First-principles data

Compound & Symmetry & System & Theory & Remark & V/N [Å^3/atom] & lab value \\
\hline
MnPd$_{2}$ & Pnma & -1% biaxial strain in the (001) plane & MACE-MPA-0 (machine-learned potential) & - & 15.2 & - \\
indium monotelluride & Pm$\bar{3}$m & - & PET-OMat-S (machine-learned potential) & - & 28.9 & InTe (Fm-3m): volume = 29.22 Å³/atom (diffraction) \\
beta1-Cu3Al & Fm-3m & - & LAK & - & 12.6 & - \\
double perovskite Ba$_{2}$ZnMoO$_{6}$ & - & - & DFT-PBE & - & 13.7 & - \\
ScGa$_{3}$O$_{6}$ & Cm & +2.4% biaxial strain in the (001) plane & GFN1-xTB (tight binding) & - & 10.7 & - \\
3C-SiC & F-43m & -1.5% uniaxial strain along [110] & DFT-PBE & - & 10.4 & unstrained SiC (F-43m): volume = 10.35 Å³/atom (diffraction) \\
W$_{2}$MoCrN$_{4}$ & P3m1 & +1% biaxial strain in the (10-10) plane & DFT-PBE & doubtful & 9.9 & - \\
ordered Ge$_{2.5}$Si$_{1.5}$C & R3m & -3% biaxial strain in the (0001) plane & MACE-MPA-0 (machine-learned potential) & - & 17.0 & - \\
CoNiGeSi & Pmmm & at 12 GPa & rSCAN & - & 10.8 & - \\
ordered W$_{0.25}$Mo$_{0.75}$S$_{2}$ & P$\bar{6}$m2 & +1% biaxial strain in the (0001) plane & PBE+D3(BJ) & - & 17.6 & - \\
gallium antimonide & - & -0.75% biaxial strain in the (110) plane & DFT-PBE & - & 29.7 & - \\
Hf$_{2}$TiN$_{3}$ & I4/mmm & - & SevenNet-0 (machine-learned potential) & - & 11.1 & - \\
Ga5PSb4 & I-4 & - & DFT-PBEsol & - & 26.6 & - \\
B3Al2Sb5 & I-4m2 & - & CHGNet 0.3.0 (machine-learned potential) & doubtful: it relaxed to a cell whose proportions differ from the given one's by over 8% & 22.1 & - \\
Laves phase CsBi$_{2}$ & Fd$\bar{3}$m & - & DFT (LDA) & - & 36.5 & - \\
Cu$_{2}$LiScF$_{6}$ & Fm$\bar{3}$m & at 6 GPa & DFT-PBE & - & 11.4 & - \\